First-principles data

crystal  space group  case  method  remark  hole mass (harmonic mean over directions) [m_e]  experiment
AsO3Tl3  No. 160  -  r²SCAN  -  1.028  -
ordered GeS0.25Se0.5Te0.25  No. 6  uniaxially strained by +1.5% along [001]  GGA-PBEsol  doubtful  0.496  -
O2SnZn  No. 11  -  rVV10  doubtful  1.052  -
ordered Hf0.5Zr0.25Ti0.25O2  No. 21  (001)-plane biaxial strain: +1.2%  r²SCAN+D3(BJ)  doubtful  2.992  -
Ag3AsSe3  R3c  -1% biaxial strain in the (0001) plane  r²SCAN+D4  -  0.506  -
CsPbBr3  Pm-3m  on the lattice of CsPbI3  LDA  -  0.212  unstrained CsPbBr3 (Pnma): hole mass = 0.24 m_e (single crystal, angle-resolved photoelectron spectroscopy)
Bi2O3  No. 167  -  r²SCAN  -  1.205  -
BaSrTi2O6  Pmm2  +2.25% uniaxial strain along [100], other dimensions held  vdW-DF-cx  doubtful  1.171  -